DFT results

Crystal & Space group & Case & measured & Functional & Remark & Result \\
\hline
CaPtF6 & R-3 & - & - & HSE06 & - & calculated E$_g$ 4.96 eV \\
BaRhGe3 & I4mm & - & - & PBE & - & net magnetic moment μ 0.00 μ_B/atom \\
monoclinic MgRhF$_5$ & C2/c & - & - & r²SCAN & - & E$_{form}$ -2.58 eV per atom \\
orthorhombic Gd$_2$Pt$_6$Cu$_2$B & Amm2 & (010) facet & - & RPBE & - & ΔE_CH$_3$* (RPBE) 0.14 eV \\
VCr & P4/nmm & - & - & PBE & - & calculated E$_g$ 0.00 eV \\
cubic CsRaPt$_4$ & F$\bar{4}$3m & (111) facet, a different cut & - & r²SCAN+rVV10 & - & surface formation energy 0.91 J m⁻² \\
10-micron 2H-C at a doping level of 2e15/cm³ & - & - & - & PBE bands corrected to HSE06 with PBE electron-phonon scattering, in energy-diffusion and device equations & - & breakdown voltage 2560 V \\
Li2PbZrF8 & I-4 & - & - & r²SCAN & - & mass density 5.14 g/cm^3; formation energy with respect to competing phases 12 meV per atom; E$_{coh}$ 4.94 eV per atom \\
CsMgCl3 & P63/mmc & - & - & a fit to the RPA's screening (on r²SCAN's bands) & - & screening parameter μ 1.29 Å⁻¹ \\
tetragonal GaZrS & P4/nmm & - & - & r²SCAN+rVV10 & - & average volume per atom 17.8 Å^3/atom \\
polycrystal of Cu + 0.23% Zr with 60 nm grains separated by Σ5(310) boundaries & - & - & - & PBE activation and segregation energies in a Korhonen-type stress, solute and void model & - & base-10 logarithm of the lifetime in hours 6.34 \\
PbSb2O6-type MnSb$_2$O$_6$ & - & - & saturation moment per atom 0.5444 μB (powder, in a saturating field, 2.4 K, pulsed-field magnetisation up to 25 T) & r²SCAN+U & - & net magnetic moment μ 0.00 μ_B/atom \\
3 µm thick silicon (doping level 4E14/cm³) containing oxygen impurities & - & - & - & VASP (PBE, full mesh) & - & first defect level above the valence band maximum 0.900 eV; depth of the last level below the conduction band edge 0.254 eV; dark current density (log10) -19.5 A/cm² \\
ZrSn2O6 & Pbcn & - & - & HSE06 & - & calculated E$_g$ 4.33 eV \\
CuAlO$_2$ grown in a hydrogen ambient (10^−1 bar, 410 °C, anion share 0.62, Cu share 1) with Mg at a doping level of 10^19.3 cm⁻³ and given a post-growth anneal at 410 °C & - & - & - & our DFT code (r²SCAN) & hydrogen from H2 or its compound with the anion, whichever gives it the lower chemical potential; an upper limit & common logarithm of the compensating charge per cubic centimetre 12 \\
tetragonal NaInO$_2$ & I4$_1$/amd & - & - & r²SCAN & - & ε$_{elec}$ from r2SCAN 4.00 \\
orthorhombic Th$_2$Ni$_2$B$_3$C$_2$ & Cmcm & - & - & r²SCAN & - & average volume per atom 12.5 Å^3/atom \\
2% compressively strained Cl/Ge$_2$Si$_3$/NC with an areal hole concentration of 2.5e13 cm⁻² & - & - & - & our DFT code (LDA, rigid bands) & - & electric-field-induced band gap shift 154 meV; capacitance-equivalent thickness t$_{CET}$ 1.63 nm \\
MgO: MgO with 2 B and 1 H added, and 3 Mg removed, in charge state −2, structure 2afc61 & - & - & - & our DFT code (PBEsol) & - & energy relative to the starting structure 0.09 eV \\
monoclinic Na$_3$BS$_3$ & C2/c & phosphorus on the sulfur site & - & the study of a defect (r²SCAN+rVV10, against HSE06's band edges) & - & defect formation energy E$_f$ (E$_F$ at midgap, most favorable chemical potentials) 1.90 eV \\
GaAs:Zn ([Zn] = 10^18.1 cm⁻³, growth temperature 600 °C, anion share 0.5) & - & - & - & our DFT code (r²SCAN) & - & log₁₀ of the free-hole density n$_h$ in cm⁻³ 18.04; μ − μ$_{sat}$ -0.848 eV \\
tetragonal BaLa$_2$BeO$_5$ & I4/mcm & - & - & r²SCAN & - & E$_{form}$ -3.33 eV per atom \\
monoclinic Cs$_2$Ag$_2$GeS$_4$ & P2/c & - & - & r²SCAN & - & calculated E$_g$ 2.37 eV \\
(HF)$_2$(HBr)$_2$ & - & - & - & counterpoise-corrected MP2/CBS with CCSD(T) correction for pairs & - & non-pairwise share of the interaction 36.1 %; BE of the weakest-bound monomer 29.2 kJ mol⁻¹ \\